rVV10 run on Sn3TeSe5 (R3), +0.75% biaxial strain in the (0001) plane finished: volume = 28 Å³/atom
PET-OMat-S (machine-learned potential) run on ilmenite-type MgGeO3 finished: volume = 10 Å³/atom [experimental value: volume = 9.67 Å³/atom (diffraction)]
HSE12s run on LaYP2 (P4/mmm) finished: volume = 25 Å³/atom
HSE06 run on RbBC (No. 194) finished: volume = 13 Å³/atom